DFT results

Compound; Space group; Case; Functional; Remark; Result; experimental value
cubic BN; -; (110) surface, 6.4 Å thick; PBE; -; surface energy per unit area 2.81 J m-2; -
YRu2Si2; I4/mmm; -; r2SCAN; -; "a 4.166 Å; cell parameter along the c axis 9.537 Å"; a = 4.158, c = 9.546 Å (ThCr2Si2-type body-centered tetragonal, quoted experimental structure)
antifluorite Li2Se; Fm-3m; (111) surface, 10.3 Å thick; HSE06; -; CBM depth below vacuum 1.19 eV; -
InGa3Al2N6; P-4m2; mercury on the indium site, 1 out of 4; revPBE; doubtful; "net spin magnetisation per cell 0.000 μ_B; max. atomic spin moment ms 0.000 μ_B"; -
Y2O2Se; I4/mmm; -; PBEsol; -; "a 3.789 Å; cell parameter along the c axis 11.95 Å; crystallographic density Dx 5.589 g/cm3; mean nearest-neighbour distance 2.414 Å; mean separation ⟨d⟩ between selenium and its 22 closest neighbors 3.536 Å"; -
Bi2O2Te; I4/mmm; (101) surface, 11.4 Å film; PBE; -; CBM depth below vacuum 3.52 eV; -
Co3NiSi8; Pmmm; gallium on the silicon site (next to 4 Co), 1 out of 16; PBE; -; density of states within about 0.4 eV of the Fermi energy 0.311 states/eV per atom; -
Ga3AlN4; P3m1; cadmium on the aluminum site, 1-in-4 doping, with +3% equibiaxial strain parallel to (0001); LDA; doubtful; "net spin magnetisation per cell 0.001 μ_B; max. atomic spin moment ms 0.000 μ_B"; -
AlVSe4; I-4; neutral V-on-Al antisite, under +1.2% of biaxial strain in the (001) plane, 30-atom cell; PBEsol; -; "average outward displacement of the defect's nearest neighbors -0.085 Å; largest displacement of a host atom 0.136 Å"; -
beta-Si3N4; -; (0001) surface, 4.4 Å thick; LAK; -; calculated Eg 1.66 eV; bulk Si3N4 (amorphous): band gap = 4.8 eV (photoelectron spectroscopy)
In2SbBi; P4mm; 2D sheet, 2 monolayers; rVV10; -; calculated Eg 0.00 eV; -
CdZn5S3Te3; P3m1; arsenic on the tellurium site (next to 1 Cd and 3 Zn), 1 out of 9; MACE-MPA-0 (machine-learned potential); -; substitution energy 0.65 eV; -
HgZnSeTe; R3m; (11-20) surface, 4.3 Å thick; PBEsol; -; calculated Eg 1.62 eV; -
TiAl2; Cmmm; (100) surface, 5.9 Å film; PBEsol; -; surface energy per unit area 1.91 J m-2; -
TiIrO4; P2_1/c; (010) surface, 9.2 Å thick; PBEsol; -; electron work function 6.60 eV; -
GdYN2; P4/mmm; -; PBEsol; -; "density of states within about 0.2 eV of the Fermi energy 0.039 states/eV per atom; spin polarization P close to the Fermi level 62.19 %; max. atomic spin moment ms 6.786 μ_B"; -
NaLi3I4; Pm-3m; -; PBEsol; -; bulk modulus K 21 GPa; -
1T-TiSe2; -; 2D sheet, 3 monolayers; PBE+D3(BJ); -; electron work function 5.34 eV; -
Mg3Zn5O8; Pm; -; PBEsol; -; "a 7.639 Å; unit cell dimension b 3.262 Å; cell parameter along the c axis 7.639 Å"; -
SnPS3; R-3; Ga substituting for Sn, 1 in 6; rev-vdW-DF2; doubtful; "net spin magnetisation per cell 0.250 μ_B; max. atomic spin moment ms 0.062 μ_B"; -
Ga3Al5Sb2As6; Cm; -; HSE06; doubtful: it includes the strain energy of another functional's geometry; alloy formation enthalpy from the Cm parent compounds Ga3Al5Sb8 and Ga3Al5As8 18.28 meV/atom; -
Mo3CrCN3; P3m1; -; revTPSS; -; density of states within about 0.4 eV of the Fermi energy 0.455 states/eV per atom; -
cubic AlP; -; (110) surface, 9.7 Å thick; PBE0@PBE; -; calculated Eg^dir 2.655 eV; bulk AlP (zincblende, F-43m): smallest direct gap = 3.62 eV (300 K, excitonic gap, photoluminescence)
Pt3Al; Pm-3m; (111) surface, 4.5 Å thick; SevenNet-0 (machine-learned potential); -; surface energy per unit area 1.38 J m-2; -